DFT results

Formula, Symmetry, System, Theory, Remark, Result, measured
D022 titanium trialuminide, "I4/mmm, #139", -, DFT (LDA), -, DOS within ~0.2 eV of E_F 0.444 states/eV per atom; ⟨v_F⟩ 4.571 10⁵ m/s, -
GeSnO4, P21/c, "(001) surface, 7.7 Å film", SevenNet-l3i5+D3(BJ) (machine-learned potential), -, surface formation energy 1.58 J/m2, -
TaSiC2, P3m1, "In substituting for Si (site 2 of 3), 1 in 12", BLYP, -, DOS within ~0.4 eV of E_F 0.226 states/eV per atom, -
(001) tetragonal C3HfTa2 surface, "I4/mmm, #139", 13.5 Å film, DFT-PBE, -, DOS within ~0.2 eV of E_F 0.320 states/eV per atom, -
orthorhombic ordered SnS1.5Te0.5, "Ima2, #46", "aluminum incorporated on the tin sublattice (Al_Sn) (next to 4 S and 2 Te), 1 in 8", PET-OMat-S (machine-learned potential), -, substitution energy E_sub -1.01 eV, -
(311) cubic strontium boride surface, "Pm-3m, #221", 6.3 Å film, DFT-r2SCAN, -, E_vac − E_F 3.65 eV, SrB6 (Pm-3m): work function = 2.67 eV (thermionic emission)
(11-20) trigonal ordered AlP0.5Sb0.5 surface, "P3m1, #156", 6.1 Å film, DFT-PBEsol, -, calculated VBM–CBM gap 0.47 eV, -
trigonal ordered In0.75Ga0.25Se0.75S0.25, "P3m1, #156", "cadmium incorporated on the gallium sublattice (Cd_Ga), under -1.6% of biaxial strain in the (0001) plane (on the ordered crystal's own axes), 1 in 4", PBEsol+D3(BJ), doubtful: it includes the strain energy of another functional's geometry, substitution energy E_sub 0.79 eV, -
(010) orthorhombic ordered Mo0.5W0.5Si2 surface, "Cmmm, #65", 11.7 Å film, SCAN, doubtful: it includes the strain energy of another functional's geometry, surface formation energy 2.66 J/m2, -
(001) α-cristobalite germanium(IV) oxide surface, "P4_12_12, #92", 14.4 Å film, MACE-MPA-0+D3(BJ) (machine-learned potential), -, surface formation energy 1.50 J/m2, -
trisilicon tetranitride, -, "(0001) film, about 7 Å thick, with Sb for the outermost N", PW91, -, calculated VBM–CBM gap 1.47 eV, -
orthorhombic Ag4BiNa2NbTe8, "Amm2, #38", -, DFT-PBEsol, -, mixing energy relative to NaAg2NbTe4 and NaAg2BiTe4 in the I-42m structure 4.792 meV per atom, -
trigonal ordered W0.25Mo0.75S1.5Se0.5, "P3m1, #156", "neutral molybdenum vacancy (V_Mo) (site 3 of 3), 36-atom cell, from the pure elements", PET-OMat-S+D3(BJ) (machine-learned potential), -, E_f 5.37 eV, -
(11-20) CuPt-ordered GaP0.5As0.5 surface, -, 5.9 Å film, HSE06@PBE, -, calculated VBM–CBM gap 0.85 eV, "bulk GaP0.5As0.5 (alloy, F-43m): band gap = 2.0 eV (300 K)"
Cr2Mo2FeCoB4, P2/m, -, DFT-PBEsol, -, magnetic moment per atom 0.21 Bohr magnetons per atom, -
(11-20) rhombohedral GaMgO4Sc surface, "R3m, #160", 5.0 Å film, revTPSS, doubtful: it includes the strain energy of another functional's geometry, surface formation energy 1.34 J/m2, -
Zn2Al5, C2/m, -, DFT-PBE, -, DOS within ~0.4 eV of E_F 0.356 states/eV per atom, -
(110) zinc blende cadmium(II) telluride surface, -, 11.7 Å film, PET-OMAD-S (machine-learned potential), -, surface formation energy 0.26 J/m2, -
(100) orthorhombic Al2InP3 surface, "Imm2, #44", 4.0 Å film, DFT-PBEsol, -, electron affinity 3.78 eV, -
rock salt caesium fluoride, "Fm-3m, #225", "neutral fluorine vacancy (V_F), 32-atom cell", DFT-PBE, -, average displacement of first-nearest-neighbor atoms away from the defect site 0.104 Å; displacement d_max of the most displaced host atom 0.104 Å, -
trigonal CGePbTe, "P3m1, #156", "sheet, 3 layers", DFT-PBE, -, DOS within ~0.2 eV of E_F 0.244 states/eV per atom, -
(001) monoclinic manganese tungsten oxide surface, "P2/c, #13", 10.0 Å film, DFT-PBEsol, -, electron affinity 4.45 eV, -
monoclinic AlGaN3Y, "Cm, #8", -, DFT-PBE, -, lattice constant a 5.856 Å; b-axis lattice constant 10.25 Å; unit-cell parameter c 5.228 Å; lattice angle β of the conventional cell 90.09 degrees, -
monoclinic PdS6WZr, "Cm, #8", "bismuth incorporated on the sulfur sublattice (Bi_S) (site 3 of 6), 1 in 18", MACE-MPA-0 (machine-learned potential), doubtful: it includes the strain energy of another functional's geometry, substitution energy E_sub 0.57 eV, -
orthorhombic Br4Na2Zn, "Pnma, #62", "neutral sodium vacancy (V_Na) (site 2 of 2), 28-atom cell, from the pure elements", PBEsol+D3, doubtful: it includes the strain energy of another functional's geometry, E_f 4.66 eV, -
hexagonal As2O9Si3, "P6_3/m, #176", "sheet, 1 layer", PBE+D3(BJ), -, effective mass of electrons 5.93 mₑ, -
cubic Al2LiNi, "Fm-3m, #225", -, DFT-PBE, -, cell volume per atom 12.8 Å3/atom, -
perovskite BaZrS3, Pnma, "(001) surface, 13.9 Å film", HSE06@PBE, -, electron affinity 4.27 eV, -
CsCrAs2Te7, C2, -, DFT (LDA), -, maximum site-projected spin moment 2.854 μ_B, -
GaS4Sb3Te2, -, sheet, DFT-PBEsol, doubtful, ionization energy 5.00 eV, -
(001) tetragonal Pd4Se surface, "P-42_1c, #114", 8.5 Å film, PET-OMAD-S (machine-learned potential), -, surface formation energy 1.29 J/m2, -
C15 Mo2Zr, -, "hafnium incorporated on the zirconium sublattice (Hf_Zr), 25% Hf", DFT-r2SCAN, -, lattice constant a 7.586 Å; mean distance between the dopant and its 16 nearest neighbours 3.176 Å; relative change in mean atomic volume -0.460 %, -